DFT results

With PBEsol, we obtain for CoCu (R-3m) a V/N of 10.8 Å³ per atom.
Calculations on Au3Ag5Sn8 (Pm, no. 6) with PBEsol yield a V/N of 22.5 Å³ per atom.
Calculations on GeSi2O6 (C222, no. 21) with PET-OMAD-S (machine-learned potential) yield a V/N of 14.7 Å³ per atom.
With SevenNet-l3i5 (machine-learned potential), we obtain for Ga5AlN6 (Cm, no. 8) (uniaxial strain ∥ [010]: -1.2%) a V/N of 11.5 Å³ per atom.
Calculations on W2VCrN4 (Pmm2, no. 25) with PBE yield a V/N of 9.4 Å³ per atom.
Calculations on Pb2RuZrO6 (I4/m, no. 87) with SevenNet-0 (machine-learned potential) yield a V/N of 13.6 Å³ per atom.
Calculations on PbSiP2 (R3m, no. 160) (at 4 gigapascals) with PBE+rVV10L yield a V/N of 23.1 Å³ per atom.
With PBEsol, we obtain for Fe3CoMn3 (Cm, no. 8) ((100) biaxial strain, ε = +0.5%) (remark: doubtful) a V/N of 10.1 Å³ per atom.
With PBEsol, we obtain for silver gallium ditelluride (I4/mcm, no. 140) a V/N of 24.9 Å³ per atom. When AgGaTe2 (I-42d) is measured, the volume is 29.51 Å³/atom (diffraction).
With SevenNet-0 (machine-learned potential), we obtain for LaCuS2 (P2_1/c, no. 14) (uniaxial strain ∥ [010]: +2%) a V/N of 21.0 Å³ per atom. Measurements on unstrained LaCuS2 (P21/c) find a volume of 20.70 Å³/atom (diffraction).
With rev-vdW-DF2, we obtain for WTiTe4 (P-6m2, no. 187) a V/N of 26.2 Å³ per atom.
With PBE+D3, we obtain for CuAu-I Al0.5Ga0.5As ((110) biaxial strain, ε = +1.5%) a V/N of 23.7 Å³ per atom.
With SevenNet-0 (machine-learned potential), we obtain for Na2AgI3 (P-3m1, no. 164) a V/N of 32.7 Å³ per atom.
Calculations on RuNiGe2 (P2_1, no. 4) (at 8 gigapascals) with MACE-MPA-0 (machine-learned potential) yield a V/N of 13.1 Å³ per atom.
With PET-OMAD-S (machine-learned potential), we obtain for SbGa2P2As (Imm2, no. 44) ((100) biaxial strain, ε = -1%) a V/N of 21.9 Å³ per atom.
With TPSS, we obtain for ThAu2Al2 (P4/nmm, no. 129) a V/N of 20.1 Å³ per atom.
With optB88-vdW, we obtain for Pt3PdGeSi3 (Pm, no. 6) ((100) biaxial strain, ε = +3%) a V/N of 16.4 Å³ per atom.
Calculations on Ge3SSeTe (P3m1, no. 156) ((11-20) biaxial strain, ε = -1.5%) with PBE yield a V/N of 23.6 Å³ per atom.
With LDA, we obtain for Sc2Te2Se (I-4m2, no. 119) a V/N of 27.8 Å³ per atom.
With LDA, we obtain for wurtzite SiGe (P63mc) (-1.2% uniaxial strain along [11-20]) a V/N of 20.4 Å³ per atom.
With MACE-MPA-0+D3(BJ) (machine-learned potential), we obtain for Na3Cl2I (P-6m2, no. 187) a V/N of 25.8 Å³ per atom.
Calculations on ordered Al0.75In0.25 (I4/mmm, no. 139) ((001) biaxial strain, ε = +2%) with LDA (remark: doubtful: the k-mesh, or the interpolation on it, may be too coarse) yield a V/N of 18.4 Å³ per atom.
With LDA, we obtain for double perovskite Cs2AgInF6 (Fm-3m, no. 225) a V/N of 17.2 Å³ per atom.
With GFN1-xTB (tight binding), we obtain for Mo2S3Se (P3m1) (remark: doubtful: it relaxed to a cell whose proportions differ from the given one's by over 8%) a V/N of 18.5 Å³ per atom.